Simulation summary

Within SevenNet-l3i5 (machine-learned potential), PuB6 (plutonium hexaboride) (#123) is found to have an average volume per atom of 10 A^3/atom. Experiment gives PuB6 (Pm-3m) a volume of 10.14 Å³/atom (diffraction).
Within DFT-r2SCAN, Cs3FeO4 (#139) is found to have a formation energy of -1.4 eV atom⁻¹.
Within DFT-HSE06, In4Ga3AlSb8 (#115) is found to have a photon energy at which the absorption coefficient reaches 10 μm⁻¹ of 1.775 eV, a spectral reflectance at 589 nm of 40.61 %, a refractive index n (λ = 589 nm) of 4.322 and an absorption index k at 193 nm of 2.517.
PdNi2 (#164) was studied in DFT-PBEsol (remark: doubtful), where its DOS within ~0.2 eV of EF equals 1.678 states/eV per atom, its max. atomic spin moment ms equals 0.720 μ_B, its magnetocrystalline anisotropy energy E_MCA (positive favors an easy axis) equals 0.097 meV/atom and its magnetocrystalline anisotropy energy density (positive for an easy axis) equals 1.291 MJ/m³.